Simulation summary

When InW2O6 in Fm-3m, no. 225 is calculated with r2SCAN+rVV10, the volume is 12.9 Å³/atom.

We ran r2SCAN+rVV10 on Cs6Ba2Pd in P-3m1 and found that its volume is 82.4 Å³/atom.

When In2SeS in R3m is calculated with DFT (r2SCAN), the volume is 29.1 Å³/atom.

When AgCuSiTe3 in Cc, no. 9 is calculated with r2SCANh, the volume is 28.0 Å³/atom.

We ran DFT (r2SCAN) on Na2BaAgCd2P3 in C222_1, no. 20 and found that its volume is 24.7 Å³/atom.

We ran HSEsol on Zn5BeSe4Br4 in P-42m and found that its volume is 24.9 Å³/atom.

When Ge2Sb2TeSe2S2 in P-3m1, no. 164 is calculated with HSE06+D3, the volume is 23.5 Å³/atom.

In experiments on CuInTe2 (I-42d), the volume is 29.33 Å³/atom (diffraction). We ran r2SCAN+rVV10 on chalcopyrite CuInTe2 and found that its volume is 29.8 Å³/atom.

We ran DFT (r2SCAN) on ordered AuIn1.5Ga0.5 in P-4m2, no. 115 and found that its volume is 22.6 Å³/atom.

When Sc2CuN in P4/nmm, no. 129 is calculated with DFT (r2SCAN), the volume is 14.2 Å³/atom.

We ran DFT (r2SCAN) on Y5Sn2Se5 in I4/mmm, no. 139 and found that its volume is 25.1 Å³/atom.

As measured, Nb3Ga (Pm-3n) has a volume of 17.21 Å³/atom (diffraction). When A15 Nb3Ga is calculated with DFT (r2SCAN), the volume is 17.2 Å³/atom.

When CuTi2BSe2 in P3m1, no. 156 is calculated with DFT (r2SCAN), the volume is 15.9 Å³/atom.

When Hf5AuBi2 in I4/mcm is calculated with r2SCAN+rVV10, the volume is 21.6 Å³/atom.

When SrPt2B2C in I4/mmm is calculated with DFT (r2SCAN), the volume is 13.4 Å³/atom.

We ran rev-vdW-DF2 on Mg2TiS4 in Cmmm, no. 65 and found that its volume is 19.2 Å³/atom.

As measured, Ti3O (P-31c) has a volume of 13.72 Å³/atom (diffraction). We ran DFT (r2SCAN) on Ti3O in R-3c, no. 167 and found that its volume is 13.6 Å³/atom.

We ran optB86b-vdW on Mg3Bi4 in R-3m, no. 166 and found that its volume is 33.7 Å³/atom.

When In2Te3Se2 in C2/m is calculated with r2SCAN+rVV10, the volume is 31.9 Å³/atom.

Measurements on As4S3 (Pnma) find a volume of 26.28 Å³/atom (diffraction). When dimorphite (As4S3) in Pnma is calculated with r2SCAN+rVV10, the volume is 26.5 Å³/atom.

When Cs6Ni5O9(O2) in P-1, no. 2 is calculated with r2SCAN+U, the volume is 22.2 Å³/atom.

When orthorhombic Ca2Sn is calculated with DFT (r2SCAN), the volume is 31.9 Å³/atom.

When NaYTiNbO6 in P21 is calculated with r2SCAN+rVV10, the volume is 11.5 Å³/atom.

When ScPtP in F-43m is calculated with r2SCAN+rVV10, the volume is 17.9 Å³/atom.

We ran r2SCAN+rVV10 on SrZrSe3 in Pnma, no. 62 and found that its volume is 25.8 Å³/atom.

Experimentally, TiO2 (Pnma) has a volume of 11.43 Å³/atom (diffraction). When ramsdellite TiO2 in Pnma, no. 62 is calculated with B3LYP, the volume is 11.7 Å³/atom.

When trigonal Ge2Sb2Te5 is calculated with r2SCAN+D4, the volume is 30.7 Å³/atom.

In the lab, SiF4 (I-43m) shows a volume of 15.83 Å³/atom (diffraction). We ran optB86b-vdW on SiF4 in I4/mmm, no. 139 and found that its volume is 11.1 Å³/atom.

We ran DFT (r2SCAN) on LiHg2AlPo4 in I-4, no. 82 and found that its volume is 35.6 Å³/atom.

When V3AlH in P4_2/mnm, no. 136 is calculated with DFT (r2SCAN), the volume is 11.4 Å³/atom.

When LiSrAlSb2 in P2/m, no. 10 is calculated with DFT (r2SCAN), the volume is 28.0 Å³/atom.

We ran hybrid DFT (HSE06) on MgSn2O5 in Cmcm, no. 63 and found that its volume is 12.9 Å³/atom.